HSE03 run on HfCo2Al5 in I4/mmm, Pt substituting for Co, 1 in 8 finished: density of states within about 0.4 eV of the Fermi level = 0.280 states/eV per atom
PET-OMat-S (machine-learned potential) run on SrTeV2O8 in C2/m, #12 finished: volume = 16.5 Å³ per atom [expt.: SrTeV2O8 (P-1): volume 14.86 Å³/atom (293 K, diffraction)]